Compound  Symmetry  Case  Method  Volume [Å³ per atom]  experiment
hexagonal Mg₂Ni  -  15 GPa  DFT-PBE  14.6  Mg2Ni (P6222) at ambient pressure: volume = 17.17 Å³/atom (diffraction)
La₂Na₂O₁₀Si₃  I4/mmm, no. 139  -  PET-OMAD-S (machine-learned potential)  10.8  -
O₉ReW₂  Cmmm, no. 65  -  DFT (LDA)  13.4  -
GaInSeTe  P4mm, no. 99  -  MACE-MPA-0 (machine-learned potential)  24.6  -
h-BN  P63/mmc  -2% biaxial strain in the (0001) plane  optB88-vdW  8.6  unstrained BN (P63/mmc): volume = 9.04 Å³/atom (diffraction)
Ti3TaNb2C6  P-6m2  -  DFT (LDA)  11.2  -
Mo₂N₃W  P6̄m2, no. 187  -  DFT-PBE  10.2  -
δ3-MoN  -  ε_biax = -1% in the (0001) plane  DFT-PBE  10.0  unstrained MoN (P63mc): volume = 10.01 Å³/atom (diffraction)
AsBGaN  P3m1, no. 156  1 GPa  rev-vdW-DF2  13.9  -
CoNi₃Si₄  R3, no. 146  ε_biax = -1% in the (0001) plane  MACE-MPA-0 (machine-learned potential)  10.9  -
B2 CaTl  -  -  RPBE  31.1  volume = 28.47 Å³/atom (diffraction)
GaAlIn2N4  Pmm2  -  DFT (LDA)  12.7  -
O₃SnZn  R32, no. 155  relaxed from R3  SevenNet-l3i5 (machine-learned potential)  11.9  -
rutile TiO2  P42/mnm  -  LAK  10.7  volume = 10.41 Å³/atom (diffraction)
CaCdAsI  Pmm2  +2% uniaxial strain along [001]  PBE+D4  37.9  -
MnFe2CoNi8  Pmm2  +1.6% biaxial strain in the (010) plane  DFT-PBE  11.4  -